Formula, Symmetry, Case, Method, Remark, Result, measured
6H-BaRuO3, #194, -, r2SCAN, without LO-TO splitting, maximum zone-center phonon frequency (no LO-TO splitting) 635 1/cm, "BaRuO3 (9-layer polytype, R-3m): highest zone-centre phonon = 625 cm⁻¹ (single crystal, 300 K, Raman scattering)"
NaSn(C2O4)F·H2O, #2, negative charge carriers (e⁻), HSE06 + spin-orbit coupling, -, maximum PF/τ at 300 K 8.9 ×10¹⁰ W/(m K² s); maximum PF/τ at 600 K 9.5 ×10¹⁰ W/(m K² s); maximum PF/τ at 900 K 8.6 ×10¹⁰ W/(m K² s), -